Simulation summary

Calculations on hexagonal indium mononitride ((11$\bar{2}$0) biaxial strain, ε = -1.2%) with MACE-MPA-0 (machine-learned potential) yield a strain-induced change in total energy of 2.745 meV atom⁻¹ and a half-trace of the in-plane stress tensor (compression negative) of -2.260 GPa.
With DFT (PBE), we obtain for Ruddlesden–Popper Sr$_{3}$Ti$_{2}$O$_{7}$ in I4/mmm (-0.8% strain applied along the [110] axis) an atomic volume of 13.2 Å³ per atom. In experiments on unstrained Sr3Ti2O7 (I4/mmm), the volume is 12.92 Å³/atom (diffraction).
Calculations on antifluorite dilithium oxide ((111) biaxial strain, ε = +1.6%) with DFT (r2SCAN) yield an atomic volume of 8.4 Å³ per atom. Experiment gives unstrained Li2O (Fm-3m) a volume of 8.22 Å³/atom (diffraction).
With DFT (PBE), we obtain for YVCoCu in Amm2 a near-Fermi-level density of states (DOS, window half-width ≈ 0.2 eV) of 0.751 states/eV per atom and an average electron speed at the Fermi level of 1.794 10⁵ m/s.
With GFN1-xTB (tight binding), we obtain for ordered WS$_{0.25}$Se$_{1.75}$ in P3m1 ((0001) biaxial strain, ε = -2.4%) an effective mass of electrons of 0.53 m_e.
With DFT (PBEsol), we obtain for Hg$_{6}$SeTe$_{5}$ in P3m1 an enthalpy of formation of -0.17 eV per atom.
Calculations on MnVNP in Cc ((001) biaxial strain, ε = -0.8%) with MACE-MPA-0 (machine-learned potential) yield an atomic volume of 11.3 Å³ per atom.
Calculations on Zn$_{4}$Se$_{2}$STe in Pm ((010) biaxial strain, ε = -0.75%) with HSE06@PBE yield a theoretical band gap of 1.80 eV.
With DFT (PBEsol), we obtain for GaAlO3 in Pmn21 a theoretical minimum direct energy gap of 2.491 eV. Measurements on GaAlO3 (alloy, R-3c) find a band gap of 6.45 eV (film, XPS energy-loss onset).
Calculations on zinc-blende Sn$_{0.5}$Ge$_{0.5}$ with GFN1-xTB (tight binding) yield an energy per atom referenced to the P3m1 structure of -60.36 meV atom⁻¹.
With PBE+D3, we obtain for ordered MgS$_{0.5}$Se$_{0.5}$ in P3m1 (at a pressure of 4 GPa) an average electronic part of the relative permittivity of 4.391.
Calculations on lanthanum gallium oxide in Pm$\bar{3}$m with DFT (PBE) yield an enthalpy of formation of -2.62 eV per atom.
With DFT (PBEsol), we obtain for IrS2 in Pa-3 (remark: without LO-TO splitting) a highest phonon wavenumber at q = 0 (without LO–TO splitting) of 414 1/cm.
Calculations on In3GaP2As2 in Pmm2 with hybrid DFT (HSE06) yield a theoretical band gap of 0.75 eV.
With GLLB-SC, we obtain for In6AlGaS8 in Amm2 (+1.2% biaxial strain in the (010) plane) a theoretical minimum direct energy gap of 1.786 eV.
Calculations on InTe in R3m with PBE+D3(BJ) yield an energy per atom referenced to the C2/m structure of 2.49 meV atom⁻¹.
With GFN1-xTB (tight binding), we obtain for PbSi$_{4}$C$_{7}$ in P$\bar{6}$ (at a pressure of 1 GPa) an atomic volume of 14.0 Å³ per atom.
Calculations on molybdenum tetraboride in Immm with MACE-MPA-0 (machine-learned potential) yield an enthalpy of formation of -0.18 eV per atom.
Calculations on cubic Laves phase LuAl$_{2}$ with PET-OMat-S (machine-learned potential) yield a Voigt–Reuss–Hill shear modulus of 63.25 GPa, a Hill-averaged Young's modulus of 151.0 GPa, an elastic stiffness c11 of 173.0 GPa, an elastic stiffness c12 of 36.75 GPa and an elastic stiffness c44 of 60.19 GPa.
With DFT (PBEsol), we obtain for CsLiTa$_{2}$O$_{6}$ in Fm$\bar{3}$m an effective mass of electrons of 0.39 m_e.
With SevenNet-l3i5 (machine-learned potential), we obtain for MoAl$_{3}$ in I4/mmm (+0.8% strain applied along the [110] axis) an atomic volume of 15.3 Å³ per atom. Measurements on unstrained MoAl3 (Cm) find a volume of 15.11 Å³/atom (diffraction).
Calculations on a nanosheet of platinum disulphide with CHGNet 0.3.0 (machine-learned potential) yield a lowest zone-center optical phonon frequency (negative if imaginary) of 209.8 1/cm.
With DFT (PBEsol), we obtain for GaInPSb in R3m (+1.6% strain applied along the [0001] axis) a lattice parameter a of 4.226 Å, a c-axis length of 21.07 Å, a mass per unit volume of 5.157 g/cc, an average nearest-neighbour interatomic distance of 2.486 Å, a distance from antimony to the closest atom in its first coordination shell of 2.622 Å and a distance from Sb to its farthest first-shell neighbor of 2.847 Å.
Calculations on Nb$_{4}$ZrN$_{5}$ in Immm with PET-MAD-S 1.6 (machine-learned potential) yield a lowest zone-center optical phonon frequency (negative if imaginary) of -117.5 1/cm.
Calculations on bismuth antimonide in Fm$\bar{3}$m with PET-OMat-S (machine-learned potential) yield an energy per atom referenced to the P4/mmm structure of -14.86 meV atom⁻¹.
With BLYP, we obtain for LaO8ScTa2 in No. 8 (uniaxial strain ∥ [100]: +2%, transverse dimensions constant) a theoretical minimum direct energy gap of 3.799 eV.
With DFT (PBEsol), we obtain for RuCuAl$_{2}$ in P4/mmm an incompressibility of 171 GPa.
Calculations on Y$_{2}$AlInN$_{4}$ in R3m with MACE-MPA-0+D3(BJ) (machine-learned potential) yield an elastic stiffness c44 of 88.23 GPa, a Hill-averaged Poisson ratio of 0.290, a longitudinal sound velocity v$_{l}$ (polycrystalline) of 6.985 km/s, a transverse elastic wave velocity in the polycrystal of 3.799 km/s and a Debye temperature (elastic) of 543.8 K.
With DFT (PBE), we obtain for ordered Ga$_{0.5}$Al$_{0.5}$Sb in Cm ((001) plane strained biaxially by +2%, remaining dimensions unchanged) a near-Fermi-level density of states (DOS, window half-width ≈ 0.2 eV) of 0.417 states/eV per atom, a strain-induced change in total energy of 6.629 meV atom⁻¹ and a half-trace of the in-plane stress tensor (compression negative) of 2.155 GPa.
With DFT (r2SCAN), we obtain for KSrCO$_{3}$F in P$\bar{6}$m2 a lowest zone-center optical phonon frequency (negative if imaginary) of 65.44 1/cm, an average electronic part of the relative permittivity of 2.249, a n$_{∞}$ (orientational average) of 1.500 and a birefringence n$_{∥}$ − n$_{⊥}$ relative to the optic axis of -0.108. Measurements on it find a size of the birefringence of 0.1049 (at 1064 nm, refractive indices measured at five wavelengths).
Calculations on Co$_{4}$Cu in Cm (-2% strain applied along the [100] axis) with MEAM (force field) yield an atomic volume of 11.2 Å³ per atom.
Calculations on zinc tin nitride in R3m with PET-OMat-S+D3(BJ) (machine-learned potential) yield an atomic volume of 13.7 Å³ per atom.